DFT results

CuCd (Pm-3m), +0.5% biaxial strain in the (001) plane by r²SCAN → volume 15.8 Å³ per atom
ordered Hg0.2Zn0.8S (#160) by Stillinger-Weber (force field) → volume 20.8 Å³ per atom
Sn3Sr2BaO9 (#164) by GGA-PBEsol → mean electron mass 0.18 electron masses
CuCrS2 (P-3m1) by HSE → calculated band gap 1.20 eV [expt.: CuCrS2 (R3m): band gap 0.83 eV (nanostructure, UV-vis-NIR absorption)]
NiMgO2 (#166), -1.2% biaxial strain in the (0001) plane by GGA-PBEsol → largest spin moment on one atom 1.512 μB, energy relative to the unstrained cell 2.942 meV/atom, mean in-plane stress, positive in tension -4.406 GPa
ZrNa4CO6 (#5), -1.5% biaxial strain in the (010) plane by DFT-LDA → mean electron mass 0.58 electron masses
Ti2CaSrO6 (#121), -3.6% biaxial strain in the (001) plane by MACE-MPA-0 (machine-learned potential) → volume 11.4 Å³ per atom
AlBN2 (#156), -2.4% biaxial strain in the (0001) plane, other dimensions held by HSE06@PBE → calculated band gap 5.25 eV